Simulation summary

Crystal; Space group; Case; experiment; Functional; Remark; Result
ZnCo2Ga; Fm-3m; -; -; r²SCAN; -; volume 11.4 Å³ per atom
SrRuO3; I4/mcm; -0.5% biaxial strain in the (110) plane; -; PET-OMat-S (machine-learned potential); -; "energy relative to the unstrained cell 0.719 meV/atom; mean in-plane stress, positive in tension -1.770 GPa"
monoclinic Ag2 Au1 F6 Na3; No. 12; -; -; r²SCAN+D3(BJ)-ATM; -; formation energy -2.01 eV per atom
tetragonal Ga2 Lu1 Pd2; No. 139; -; -; r²SCAN; -; resistivity times mean free path, ρλ (along c) 12.71 10⁻¹⁶ Ω m²
MgZnIn; P-62m; on the lattice of MgZnAl; -; PBEsol; -; density of states within about 0.2 eV of the Fermi level 0.343 states/eV per atom
triclinic Ag1 F6 Sn1; No. 2; +3% biaxial strain in the (001) plane; -; r²SCAN; -; "density of states within about 0.2 eV of the Fermi level 0.605 states/eV per atom; energy relative to the unstrained cell 1.379 meV/atom; mean in-plane stress, positive in tension 0.456 GPa"
hexagonal Ba1 Cu2; No. 191; -; -; MS-B86bl; -; formation energy 0.03 eV per atom
tetragonal Ca1 Ge1 N1; No. 129; -; -; HSE06; -; density of states within about 0.2 eV of the Fermi level 0.146 states/eV per atom
rhombohedral Al1 Bi1 La1 O6 Ru1; No. 146; -; -; TPSS; doubtful: it includes the strain energy of another functional's geometry; formation energy -2.17 eV per atom
InGa3N4; Pm; -; -; PET-OMAD-S (machine-learned potential); -; highest zone-centre vibration of the computed cell 680.6 cm⁻¹
RbLiHgTe2; I-4m2; -; -; PBEsol; -; "elastic constant C13 12.30 GPa; elastic constant C33 32.06 GPa; elastic constant C44 7.37 GPa; Poisson's ratio (Hill average) 0.291; longitudinal speed of sound in a polycrystal 2.429 km/s; transverse speed of sound in a polycrystal 1.319 km/s"
rhombohedral LaGaO3; R-3c; +1.2% biaxial strain in the (0001) plane; unstrained LaGaO3 (Pnma): band gap 4.4 eV; HSE06; -; calculated smallest direct gap 5.319 eV
orthorhombic Al1 As3 Ga1 In1; No. 44; -; -; PBEsol; -; "hole mass (harmonic mean over directions) 0.092 m_e; shear modulus (Hill average) 35.14 GPa; Young's modulus (Hill average) 89.36 GPa; Poisson's ratio (Hill average) 0.272; Vickers hardness (empirical estimate) 5.306 GPa"
monoclinic Ba2 Hf1 P4 Zr1; No. 10; -; -; PBEsol; -; lowest optical phonon at the zone centre (negative if imaginary) 79.04 cm⁻¹
monoclinic O8 Pt1 S1 Se1; No. 8; -; -; optB88-vdW; doubtful; hole mass (harmonic mean over directions) 4.075 m_e
trigonal Cd2 S5 Se3 Zn6; No. 156; -; -; AM05; doubtful: it includes the strain energy of another functional's geometry; formation energy -0.66 eV per atom
orthorhombic Ir2 Ti2 Y1; No. 69; -; -; r²SCAN; -; density of states within about 0.4 eV of the Fermi level 0.854 states/eV per atom
monoclinic Nb5 W1; No. 12; -; -; SG4; -; density of states within about 0.2 eV of the Fermi level 1.177 states/eV per atom
alpha-tantalum hemicarbide; No. 164; +1.6% biaxial strain in the (11-20) plane, other dimensions held; unstrained Ta2C (P-3m1): band gap 0 eV (a metal, no gap); r²SCAN+SOC; -; calculated band gap 0.00 eV
orthorhombic Au1 La1 S2; No. 58; -; -; SevenNet-l3i5 (machine-learned potential); without LO-TO splitting; highest zone-center phonon 336 cm⁻¹
BaMgPdZn; Cm; -; -; PBEsol; -; density of states within about 0.4 eV of the Fermi level 0.545 states/eV per atom
monoclinic Ba2 Bi2 O2 Se3; No. 12; -; -; HLE16; doubtful; electron effective mass 0.51 electron masses
trigonal Mn1 Ni9 Pt2; No. 164; -; -; PBEsol; -; volume 11.4 Å³ per atom
trigonal Ag2 P4 Sr3 Zn2; No. 164; -; -; PBEsol; -; volume 21.5 Å³ per atom